First-principles data

hcp Al in P63/mmc / MEAM (force field) / volume per atom 16.7 Å3/atom [lab value: Al (Fm-3m): volume = 16.60 Å³/atom (diffraction)]